1. Y3Au3Sb4 (I-43d): r2SCAN + SOC (remark: The undoped crystal's own electrons and holes change the coefficient by 10 μV/K or more up to 10¹⁸ per cm³ at 600 K and up to 10¹⁹ at 900 K, and the second set's often at heavier doping and lower temperature too. Those values, of which some even have their sign reversed, hang on the gap, and on giving electrons and holes the same relaxation time. r2SCAN usually makes a gap too narrow. HSE06 gives these bands a gap of 0.86 eV) Seebeck coefficient at zero doping and T = 600 K -420 μV K⁻¹, Seebeck coefficient at zero doping and T = 900 K -303 μV K⁻¹
2. AlIn₂P₃ (I4̄m2, tetragonal), absolute temperature 600 K: r2SCAN phonon thermal conductivity in the a direction inside one 100 nm grain 7.2 W/(m·K), κL ∥ b (within one 100 nm grain) 7.2 W/(m·K), phonon thermal conductivity in the c direction inside one 100 nm grain 3.1 W/(m·K)
3. Be₂PbK₂F₈ (R3̄m, rhombohedral), electrons: HSE06 + SOC highest power factor normalised by the relaxation time at 300 K 11 ×10¹⁰ W/(m K² s), highest power factor normalised by the relaxation time at 600 K 10 ×10¹⁰ W/(m K² s), highest power factor normalised by the relaxation time at 900 K 7.8 ×10¹⁰ W/(m K² s)
4. SnS (P212121), at 300 K: r2SCAN+rVV10 lattice component of thermal conductivity (κl) 1.4 W/(m·K), lattice thermal conductivity without isotope scattering 1.4 W/(m·K), phonon thermal conductivity for a grain size of 100 nm 1.0 W/(m·K), lattice thermal diffusivity 0.87 mm²/s, isochoric heat capacity per unit volume 1.55 MJ/(m³ K), heat-capacity-weighted anharmonic phonon linewidth as a percentage of frequency 2.8; vs expt.: SnS (Pnma): thermal conductivity 1.918 W/(m K) (polycrystal, 99% dense, 323 K, total conductivity from thermal diffusivity)
5. AlSr₂BaO₄F (I4/mcm, tetragonal), absolute temperature 300 K: r2SCAN lattice component of thermal conductivity (κl) 3.5 W/(m·K), lattice thermal conductivity without isotope scattering 3.5 W/(m·K), phonon thermal conductivity for a grain size of 100 nm 2.6 W/(m·K), lattice thermal diffusivity 1.5 mm²/s, isochoric heat capacity per unit volume 2.30 MJ/(m³ K), heat-capacity-weighted anharmonic phonon linewidth as a percentage of frequency 2.1
6. MoBa₃O₆ (R3̄, rhombohedral), holes: HSE06 + SOC (remark: The holes are so heavy that they may hop rather than move in bands, which the calculation assumes) S (600 K, doping 1e+18 cm⁻³) 841 μV K⁻¹, S (600 K, doping 1e+19 cm⁻³) 643 μV K⁻¹, S (600 K, doping 1e+20 cm⁻³) 445 μV K⁻¹, S (600 K, doping 1e+21 cm⁻³) 249 μV K⁻¹
7. MoB (I4₁/amd, tetragonal): r2SCAN αV/3 at 300 K 5.5 10⁻⁶/K, mean CLTE, 300 K to 1000 K 6.7 10⁻⁶/K, αL (full QHA, 300 K) 5.7 10⁻⁶/K, electronic contribution to the thermal expansion coefficient 0.1 10⁻⁶/K, mode-averaged Grüneisen parameter ⟨γ⟩ at T = 300 K 1.75, isochoric temperature derivative of pressure at 300 K 5.3 MPa/K
8. TaCa₂Na₃O₆ (Fddd, orthorhombic), absolute temperature 300 K: r2SCAN κL along a 4.6 W/(m·K), b-direction phonon thermal conductivity kph 4.5 W/(m·K), κL along c 4.4 W/(m·K)
9. MnTe₆O₁₃ (R3̄, rhombohedral): r2SCAN+U root-mean-square displacement of Mn along one axis at 0 K 0.044 Å, root-mean-square displacement of Te along one axis at 0 K 0.036 Å, root-mean-square displacement of O along one axis at 0 K 0.063 Å
10. MoBa₂O₅ (P1, triclinic): r2SCAN (remark: signs depend on the cell's orientation) piezoelectric coefficient e11 -0.27 C/m2, piezoelectric coefficient e12 -0.01 C/m2, piezoelectric coefficient e13 -0.01 C/m2, piezoelectric coefficient e14 0.01 C/m2, piezoelectric coefficient e15 0.00 C/m2, piezoelectric coefficient e16 0.00 C/m2
11. Au₂Ba₅O₈ (I4/mmm, tetragonal), electrons: r2SCAN + SOC highest power factor normalised by the relaxation time at 300 K 3.6 ×10¹⁰ W/(m K² s), highest power factor normalised by the relaxation time at 600 K 9.8 ×10¹⁰ W/(m K² s), highest power factor normalised by the relaxation time at 900 K 16 ×10¹⁰ W/(m K² s)
12. MnGeO3 (C2/c), at 300 K: r2SCAN+U κL along a 5.0 W/(m·K), b-direction phonon thermal conductivity kph 4.5 W/(m·K), κL along c 6.5 W/(m·K)
13. Sn₂CrBa₃O₉ (C2/m, monoclinic): r2SCAN+U dNN(Cr–O) 1.93 Å, dNN(Sn–O) 2.05 Å, dNN(Ba–O) 2.80 Å
14. WTiCaO₆ (P3̄1c, trigonal), electrons: r2SCAN + SOC (remark: The electrons are so heavy that they may hop rather than move in bands, which the calculation assumes) S (600 K, doping 1e+18 cm⁻³) -902 μV K⁻¹, S (600 K, doping 1e+19 cm⁻³) -704 μV K⁻¹, S (600 K, doping 1e+20 cm⁻³) -506 μV K⁻¹, S (600 K, doping 1e+21 cm⁻³) -308 μV K⁻¹
15. Sr₆GeO₈ (Fm3̄m, cubic), holes: r2SCAN + SOC S (300 K, doping 1e+18 cm⁻³) 719 μV K⁻¹, S (300 K, doping 1e+19 cm⁻³) 521 μV K⁻¹, S (300 K, doping 1e+20 cm⁻³) 322 μV K⁻¹, S (300 K, doping 1e+21 cm⁻³) 128 μV K⁻¹
16. CoGeO3 (C2/c): r2SCAN+U and HSE06 εs 8.7